DFT results

rhombohedral GeSi7 (R3m), -2% biaxial strain in the (0001) plane by DFT-LDA => lattice parameter a 3.769 angstrom, lattice constant c 37.99 angstrom, calculated density 2.870 g/cc, nearest-neighbor distance averaged over all atoms 2.324 angstrom, d_min(Ge–first shell) 2.336 angstrom, longest Ge–X distance (X = first-shell neighbor) 2.380 angstrom
DyMn4Al8 (I4/mmm) by GGA-PBE => lattice parameter a 8.832 angstrom, lattice constant c 5.028 angstrom; vs lab value: a = 8.854, c = 5.099 Å (diffraction)
AuSbS2 (P4mm), -1.2% uniaxial strain along [110] by PBE+D3(BJ) => lattice parameter a 4.871 angstrom, lattice constant c 3.615 angstrom, calculated density 7.412 g/cc, nearest-neighbor distance averaged over all atoms 2.506 angstrom, d_min(Sb–first shell) 2.691 angstrom, longest Sb–X distance (X = first-shell neighbor) 2.691 angstrom
tetragonal BaIn2 (P4/nmm), -4.5% uniaxial strain along [110] by GGA-PBEsol => lattice parameter a 4.825 angstrom, lattice constant c 8.331 angstrom, calculated density 6.289 g/cc, nearest-neighbor distance averaged over all atoms 3.176 angstrom, d_min(In–first shell) 3.041 angstrom, longest In–X distance (X = first-shell neighbor) 3.041 angstrom
Na5LiSe6 (P-62m), at 1.5 GPa by GGA-PBEsol => lattice parameter a 7.698 angstrom, lattice constant c 5.397 angstrom, calculated density 3.571 g/cc, nearest-neighbor distance averaged over all atoms 2.682 angstrom, d_min(Se–first shell) 2.469 angstrom, longest Se–X distance (X = first-shell neighbor) 2.994 angstrom
thortveitite-type Mg2As2O7, -1% biaxial strain in the (001) plane by GGA-PBE => lattice parameter a 6.548 angstrom, b-axis length 8.588 angstrom, lattice constant c 4.875 angstrom, calculated density 3.856 g/cc, nearest-neighbor distance averaged over all atoms 1.774 angstrom, d_min(Mg–first shell) 2.059 angstrom; vs lab value: Mg2As2O7 (C2/m): a = 6.567, b = 8.524, c = 4.739 Å (X-ray diffraction, on the paper's own axes); unstrained Mg2As2O7 (thortveitite type, C2/m): density = 4.004 g/cm³ (X-ray density)
orthorhombic Mn2PtNi5 (Cmmm), +2% uniaxial strain along [100] by GGA-PBEsol => lattice parameter a 7.307 angstrom, b-axis length 7.142 angstrom, lattice constant c 3.534 angstrom, calculated density 10.78 g/cc, nearest-neighbor distance averaged over all atoms 2.493 angstrom, d_min(Ni–first shell) 2.473 angstrom
orthorhombic ZrTiSi4 (F222), at 2.5 GPa by GGA-PBE => lattice parameter a 4.936 angstrom, b-axis length 8.431 angstrom, lattice constant c 8.768 angstrom, calculated density 4.578 g/cc, nearest-neighbor distance averaged over all atoms 2.595 angstrom, mean distance d_avg of the 10 nearest atoms from the Zr site 2.753 angstrom